Calculated properties

When SnO2 (No. 180) is calculated with rigid-ion Morse (force field), the volume per atom is 24.0 Å3/atom. Measurements on SnO2 (P42/mnm) find a volume of 11.91 Å³/atom (diffraction).
When Ag2Cu7Sn2In (P3m1) is calculated with SevenNet-l3i5 (machine-learned potential), the volume per atom is 15.6 Å3/atom.
When CuCd (No. 227) is calculated with GGA-PBE, the volume per atom is 16.2 Å3/atom.
We ran LDA on CdZn2Te3 (No. 156) and found that its volume per atom is 29.3 Å3/atom.
When ordered MoSe1.5Te0.5 (No. 156) (-1% uniaxial deformation along [11-20]) is calculated with SevenNet-0+D3(BJ) (machine-learned potential), the volume per atom is 21.2 Å3/atom.
When ordered Hf0.5Ti0.5Si2 (No. 12) is calculated with GGA-PBE, the volume per atom is 15.4 Å3/atom.
When Sc2In (No. 194) (under biaxial strain of +0.5% in the (11-20) plane) is calculated with MACE-MPA-0 (machine-learned potential), the volume per atom is 23.5 Å3/atom.
We ran vdW-DF-cx on SrPbHf2O6 (No. 123) and found that its volume per atom is 14.0 Å3/atom.
When Sc3Si6N11 (P4bm) is calculated with PET-OMAD-S (machine-learned potential), the volume per atom is 11.3 Å3/atom.
When Cs4CdPb3Br12 (No. 229) (under biaxial strain of -1.2% in the (001) plane) is calculated with PET-OMat-S+D3(BJ) (machine-learned potential), the volume per atom is 38.9 Å3/atom.
When CoGe2 (Cmce) is calculated with GGA-PBE, the volume per atom is 14.9 Å3/atom.
When RuIrSi4 (No. 123) (under biaxial strain of -1% in the (110) plane) is calculated with GGA-PBE, the volume per atom is 15.4 Å3/atom.
When KLaHf2Se6 (P4/mmm) (at 8 GPa) is calculated with GGA-PBE, the volume per atom is 25.5 Å3/atom.
We ran MACE-MPA-0 (machine-learned potential) on ScAu2 (No. 191) (at 3 GPa) and found that its volume per atom is 19.1 Å3/atom.
We ran PET-OMat-S+D3(BJ) (machine-learned potential) on ordered LiTa0.5Nb0.5O3 (No. 107) and found that its volume per atom is 12.7 Å3/atom.
We ran GGA-PBE on W3Hf2Si10 (C2/m) and found that its volume per atom is 14.6 Å3/atom.
We ran r²SCAN on CaGa2P2 (P63/mmc) (at 3 GPa) and found that its volume per atom is 20.2 Å3/atom.
We ran PET-OMat-S (machine-learned potential) on LiBeAs (No. 129) and found that its volume per atom is 14.5 Å3/atom. Measurements on it find a volume of 14.57 Å³/atom (diffraction).
When antifluorite Li2S (Fm-3m) is calculated with GGA-PBE, the volume per atom is 15.4 Å3/atom. Measurements on it find a volume of 15.62 Å³/atom (diffraction).
When Sr3Ti2ZrO9 (No. 123) (at 2 GPa) is calculated with rigid-ion Morse (force field), the volume per atom is 12.8 Å3/atom.
When V2CoNiSi2 (No. 160) is calculated with SCAN, the volume per atom is 13.1 Å3/atom.
We ran MACE-MPA-0 (machine-learned potential) on anti-rutile Ti2N and found that its volume per atom is 12.3 Å3/atom. Experimentally, it has a volume of 12.37 Å³/atom (diffraction).
When PbZrO3 (No. 99) (under biaxial strain of -1% in the (001) plane) is calculated with GGA-PBEsol, the volume per atom is 14.3 Å3/atom. In experiments on unstrained PbZrO3 (Pbam), the volume is 14.27 Å³/atom (100 K, diffraction).
We ran GGA-PBE on Ag2Hg3Cl4Br (R3m) and found that its volume per atom is 35.1 Å3/atom.
When MgLu2O4 (I4/mmm) is calculated with GGA-PBE, the volume per atom is 11.9 Å3/atom.
We ran LDA on ordered PbS0.5Se0.5 (No. 166) and found that its volume per atom is 26.3 Å3/atom.
We ran GFN1-xTB (tight binding) on Ge and found that its volume per atom is 24.4 Å3/atom. In experiments on it, the volume is 22.64 Å³/atom (298 K, diffraction).
We ran PET-MAD-S 1.6 (machine-learned potential) on CuAl5 (No. 164) and found that its volume per atom is 15.2 Å3/atom.
When cation-ordered wurtzite Zn3WN4 is calculated with MACE-MPA-0 (machine-learned potential), the volume per atom is 12.5 Å3/atom.
We ran GGA-PBEsol on La2RuAlO6 (No. 123) (at 4 GPa) and found that its volume per atom is 11.2 Å3/atom.
When ordered PtS0.5Se1.5 (No. 8) (under biaxial strain of +0.8% in the (100) plane) is calculated with PBE+D3(BJ), the volume per atom is 19.2 Å3/atom.
When CdSnP2 (No. 160) is calculated with PET-OMAD-S (machine-learned potential), the volume per atom is 25.2 Å3/atom.